Simulation summary

PBEsol run on Pb3HgSe4 [R3m] finished: volume = 35.2 Å³ per atom
LDA run on monoclinic PtNi3Ge2Si2 [#6], [001] axis strained uniaxially by +3% finished: volume = 13.2 Å³ per atom
PBE+D3(BJ) run on orthorhombic Si3GeSn2 [#44] (remark: doubtful: the gap is so narrow that the bands may be inverted) finished: mean electron mass = 0.16 electron masses
PW91 run on modderite (cobalt arsenide), -3% (001) biaxial strain finished: density of states within about 0.2 eV of the Fermi level = 0.580 states/eV per atom, spin polarisation near the Fermi level = 21.05 %, largest spin moment on one atom = 0.302 μB
PBEsol run on rhombohedral Y3Sc4N7 [#166], ordering with R-3m symmetry, 43% of pairs unlike (remark: without LO-TO splitting) finished: top optical phonon = 603 cm⁻¹
LDA run on rhombohedral yttria (Y2O3) [#167] finished: calculated band gap = 4.37 eV [expt.: Y2O3 (Ia-3): optical gap 5.61 eV (polycrystal, Tauc analysis of the UV absorption edge)]
HSE06@PBE run on Ge5SiN8 [Pm] finished: calculated smallest direct gap = 3.736 eV
LDA run on monoclinic AsSb3 [#8], +0.5% (100) biaxial strain finished: volume = 27.6 Å³ per atom
PET-OMat-S (machine-learned potential) run on antiperovskite Ni3InN finished: volume = 11.6 Å³ per atom
HSE06@PBE run on 19H-SiC [P3m1] finished: calculated band gap = 2.91 eV [expt.: SiC (6H, P63mc): band gap 3.0 eV (300 K)]
r²SCAN run on trigonal InAlBN3 [#156] (remark: doubtful: the cell is unstable against strain in DFT) finished: elastic constant C11 = -121.3 GPa, elastic constant C12 = 533.5 GPa, elastic constant C13 = 108.1 GPa, elastic constant C33 = 534.8 GPa, elastic constant C44 = 53.92 GPa
r²SCAN run on hexagonal TaNb4VN6 [#174] finished: lattice constant a = 5.178 Å, lattice constant c = 5.731 Å, density = 8.579 g/cm³, mean distance to the nearest neighbour = 2.072 Å, shortest distance from Nb to its first shell of neighbours = 2.037 Å, longest distance from Nb to its first shell of neighbours = 2.148 Å
PET-OMat-S (machine-learned potential) run on NiPtF6 [R-3], -1.5% biaxial strain in the (0001) plane finished: energy relative to the unstrained cell = 0.817 meV/atom, mean in-plane stress, positive in tension = -0.721 GPa
MACE-MPA-0 (machine-learned potential) run on tetragonal Sr2ZrRuO6 [#87], +3% (001) biaxial strain finished: volume = 14.0 Å³ per atom
PET-OMAD-S (machine-learned potential) run on HfWO5 [Pm] finished: volume = 13.6 Å³ per atom
PBEsol run on trigonal CrFeBi2 [#164], at the lattice parameters of CrFeSb2 finished: density of states within about 0.2 eV of the Fermi level = 0.749 states/eV per atom, mean Fermi velocity = 3.517 10⁵ m/s, spin polarisation near the Fermi level = 34.14 %, largest spin moment on one atom = 2.443 μB
rev-vdW-DF2 run on hexagonal B2NAs [#187] (remark: doubtful: two programs disagree under rev-vdW-DF2) finished: energy of formation = 0.64 eV per atom
rigid-ion Morse (force field) run on monoclinic MgZn2O3 [#11] finished: volume = 9.2 Å³ per atom
r²SCAN run on tetragonal ordered SrZr0.5Ti0.5O3 [#87], [001] axis strained uniaxially by +0.5% finished: static permittivity = 73.7
PBE run on orthorhombic Sr2OI2 [#72] finished: longest distance from Sr to its first shell of neighbours = 2.396 Å
PBE run on tetragonal Cs2PbSnCl6 [#123] finished: mean electron mass = 0.25 electron masses
EAM (force field) run on monoclinic ordered W0.8Mo0.2 [#12], +2.4% (100) biaxial strain finished: volume = 16.3 Å³ per atom
PBE run on rhombohedral ordered Cd0.5Zn0.5Te [#160] finished: lowest optical phonon at the zone centre (negative if imaginary) = 32.97 cm⁻¹
r²SCAN run on tetragonal Zn3S2Te [#119], -3% (001) biaxial strain (remark: without LO-TO splitting) finished: top optical phonon = 322 cm⁻¹